DFT results

AlInO₃ (P6₃/mmc, hexagonal) | HSE06 | calculated bandgap energy 4.0 eV
Zn₂Sc (I4/mmm, tetragonal) | revTPSS | calculated bandgap energy 0.0 eV
BaHg2PAs (P4mm) | HSE06 | calculated bandgap energy 0.0 eV
valentinite (antimony trioxide), (010) in-plane biaxial strain of +1% | PBEsol+D3 | calculated bandgap energy 2.1 eV; vs lab value: unstrained Sb2O3 (orthorhombic, Pccn): optical gap = 3.3 eV
AsNbO₄ (Pna2₁, orthorhombic), uniaxial [001] strain of +2.4% | GGA-PBE | calculated bandgap energy 2.7 eV
ZnAgLuP₂ (P3m1, trigonal) | GGA-PBEsol | calculated bandgap energy 0.4 eV
Al₂InAs₃ (P3m1, trigonal) | HSE06 | calculated bandgap energy 1.6 eV
TaTiS₄ (P6̄m2, hexagonal), pressure: 0.5 GPa | rev-vdW-DF2 | calculated bandgap energy 0.0 eV
rutile germanium dioxide, pressure: 15 GPa | r2SCANh | calculated bandgap energy 4.1 eV; vs lab value: GeO2 (rutile, P42/mnm) at ambient pressure: band gap = 4.68 eV
tungsten sulfoselenide (P6̄m2, hexagonal), (0001) in-plane biaxial strain of -1.2% | HSE06@PBE | calculated bandgap energy 1.0 eV; vs lab value: WSeS (P3m1): optical gap = 1.84 eV (film, 1 layer, photoluminescence band centre)
SrAlS2F (P4/mmm) | LDA | calculated bandgap energy 0.0 eV
ordered Sc₂Se₀.₅Te₂.₅ (Cm, monoclinic) | PBE+D3(BJ) | calculated bandgap energy 0.2 eV
Sn₄C₃Ge (P3m1, trigonal), uniaxial [0001] strain of +0.75% | rev-vdW-DF2 | calculated bandgap energy 0.0 eV
ordered NiGe₀.₁₂₅Si₀.₈₇₅ (Pm, monoclinic), +4.5% [100] uniaxial strain, lateral dimensions fixed | GGA-PBEsol | calculated bandgap energy 0.0 eV
AlSb (F-43m), at 1.5 GPa | PBE0@PBE | calculated bandgap energy 2.4 eV; vs lab value: AlSb (F-43m) at ambient pressure: band gap = 1.6 eV (300 K)
KFeTe2 (C2/c) | HSE06 (remark: doubtful: the step to a band edge, which was taken from another method's bands, may not hold here) | calculated bandgap energy 1.3 eV
rocksalt silver bromide, (111) in-plane biaxial strain of +0.5% | HSE06 | calculated bandgap energy 2.0 eV; vs lab value: unstrained AgBr (Fm-3m): band gap = 2.5 eV (powder, UV-vis diffuse reflectance)
PdHfSe₄ (P2/m, monoclinic), (100) in-plane biaxial strain of +3% | LAK | calculated bandgap energy 0.0 eV
VSSe (P3m1, trigonal), at the lattice parameters of NbSSe | LDA | calculated bandgap energy 0.0 eV
zincblende Si₀.₅Ge₀.₅, (001) in-plane biaxial strain of -0.5% | PBE0 | calculated bandgap energy 1.7 eV; vs lab value: Si0.5Ge0.5 (alloy, amorphous): optical gap = 1.43 eV (film, hydrogenated a-Si,Ge:H, about 50 at.% Ge, magnetron sputtered, Tauc plot)
Nb₄TaZrN₆ (P3m1, trigonal) | GGA-PBEsol | calculated bandgap energy 0.0 eV
indium phosphide | GW (G0W0 from PBE) | calculated bandgap energy 1.0 eV; vs lab value: band gap = 1.35 eV (300 K)
Sn₂OH₂ (C2/m, monoclinic), (010) in-plane biaxial strain of +1.5% | r²SCAN | calculated bandgap energy 0.6 eV
Ga₂Ge₂O₇ (Fd3̄m, cubic) | GGA-PBEsol | calculated bandgap energy 0.8 eV
TiSnSr₂O₆ (I4/m, tetragonal) | PBEsol+U | calculated bandgap energy 3.3 eV
Na₂Ag₂Cl₃Br (Pmm2, orthorhombic), at the lattice parameters of Ag₂Cu₂Cl₃Br | GGA-PBE | calculated bandgap energy 2.3 eV
β-MgCl2 (P-3m1) | PBE+D3(BJ) | calculated bandgap energy 5.5 eV; vs lab value: MgCl2 (R-3m): band gap = 9.2 eV
Cd₃ScC (Pm3̄m, cubic), at the lattice parameters of ScAg₃C | LDA | calculated bandgap energy 0.0 eV
TiZrBa₂O₆ (Fm3̄m, cubic) | LDA | calculated bandgap energy 2.4 eV; vs lab value: TiZrBa2O6 (alloy, Pm-3m): band gap = 3.3 eV (diffuse reflectance)
Mo₅W (P2/m, monoclinic) | GGA-PBE | calculated bandgap energy 0.0 eV
Li2ZnGe (F-43m) | GGA-PBE | calculated bandgap energy 0.0 eV
IrPtCo₂Si₄ (Pm, monoclinic), at the lattice parameters of Co₂PtNiSi₄ | SCAN | calculated bandgap energy 0.0 eV